First-principles data

| compound | symmetry | case | functional | calculated smallest direct gap [eV] | experimental value |
|---|---|---|---|---|---|
| (101) t-HfO$_2$ surface | - | 8.8 Å slab | DFT-r2SCAN | 4.929 | bulk HfO2 (monoclinic, P21/c): smallest direct gap = 5.61 eV (powder, 300 K, diffuse reflectance) |
| InGaSSe | R3m | sheet, 1 layer | HSE06@PBE | 2.787 | - |
| KCaCO3F | P-6m2 | - | DFT-HSE06 | 6.078 | - |
| 4H-SnS$_2$ | - | 2D form, 4-layer | r2SCAN+rVV10 | 1.839 | bulk SnS2 (CdI2 type (C6), P-3m1): smallest direct gap = 2.88 eV (direct transition, optical absorption) |
| (100) SiO$_2$ surface | P2$_1$, #4 | 13.0 Å slab | DFT (LDA) | 2.016 | bulk SiO2 (P42/mnm): optical gap = 8.75 eV (single crystal, 290 K, optical absorption threshold) |
| (010) SnSi$_3$ surface | Fmm2, #42 | 4.8 Å film with H-terminated surfaces | HSE06@PBE | 2.511 | - |
| (11$\bar{2}$0) SiC surface | P$\bar{6}$m2, #187 | 7.7 Å slab | HSE03 | 1.455 | bulk SiC (3C, F-43m): smallest direct gap = 6.0 eV (298 K) |
| (111) cubic SrF$_2$ surface | Fm$\bar{3}$m, #225 | 10.1 Å slab | HSE06@PBE | 8.378 | - |